hybrid DFT (HSE06) gives Ca2ZnNSb [P21/m, monoclinic] (+1% (100) biaxial strain) a calculated band-gap energy of 0.9 eV.
PET-OMat-S (machine-learned potential) gives Fe6ZnSi [P-6m2, hexagonal] a lowest Γ-point phonon frequency excluding acoustic modes (imaginary reported as negative) of 123.2 cm⁻¹.
hybrid DFT (HSE06) predicts that Ti2NiZn5 [I4/mmm, tetragonal] (-0.5% (110) biaxial strain) has a mean atomic volume of 14 Å^3/atom.
rev-vdW-DF2 predicts that NiO [Fm-3m, cubic] (remark: doubtful) has a DOS near E_F (about ±0.4 eV) of 0.784 states/eV per atom and a maximum site-projected spin moment of 1.226 μ_B. Experiment gives it an ordered moment of 1.93 μB (for Ni).
TASK predicts that BeLi2F4 [I-42m, tetragonal] has a conduction-band effective mass of 0.84 m0.
DFT (r2SCAN) predicts that MnFe2PdPt2 [P4mm, tetragonal] (remark: not the ground state) has a ΔH_f of -0.4 eV atom⁻¹.
DFT (r2SCAN) gives PbSnTe2 [P21/m, monoclinic] a calculated band-gap energy of 0.5 eV.
DFT (PBEsol) predicts that Mg2LaTaO6 [R3] has an ε(0) of 18.
hybrid DFT (HSE06) predicts that Al3NiPt [P3m1, trigonal] has a calculated band-gap energy of 0.0 eV.
CHGNet 0.3.0+D3(BJ) (machine-learned potential) predicts that C6Br6 [P21/c, monoclinic] (-1.5% (100) biaxial strain) (remark: doubtful: it relaxed to a cell whose proportions differ from the given one's by over 8%) has a mean atomic volume of 20 Å^3/atom.
MACE-MPA-0+D3(BJ) (machine-learned potential) predicts that C3H5NS2 [P-1, triclinic] (at a pressure of 3 GPa) has a mean atomic volume of 10 Å^3/atom. In experiments on C3H5NS2 (P-1) at ambient pressure, the volume is 11.34 Å³/atom (120 K, diffraction).
DFT (r2SCAN) gives Al2SbP [I-42d, tetragonal] (at a pressure of 0.5 GPa) a calculated band-gap energy of 1.0 eV.
r²SCAN+D3(BJ) predicts that LaSiTe3 [P-31m, trigonal] has a lattice parameter a of 7.571 Å, a c-axis lattice parameter of 7.355 Å, a crystallographic density D_x of 5.000 g/cm^3 and an average nearest-neighbor distance of 2.628 Å.
DFT (PBEsol) predicts that M'-YTaO4 [P2/c] has a ΔH_f of -3.4 eV atom⁻¹. As measured, it has a formation enthalpy of -2067 kJ/mol (M' monoclinic, powder, 298 K, oxide melt solution calorimetry with literature oxide enthalpies).
hybrid DFT (HSE06) gives CuGaSnSe4 [Imma, orthorhombic] (with the lattice vectors of CuAlSnSe4) a threshold energy for strong absorption (10 per micrometer) of 1.671 eV, a reflectance (589 nm) of 31.30 %, an index of refraction at 589 nm of 3.331, an extinction coefficient k at 589 nm of 0.797, an index of refraction at 193 nm of 2.158 and an extinction coefficient k at 193 nm of 2.427.
DFT (LDA) gives GeSi3O8 [P2/m, monoclinic] a conduction-band effective mass of 0.48 m0.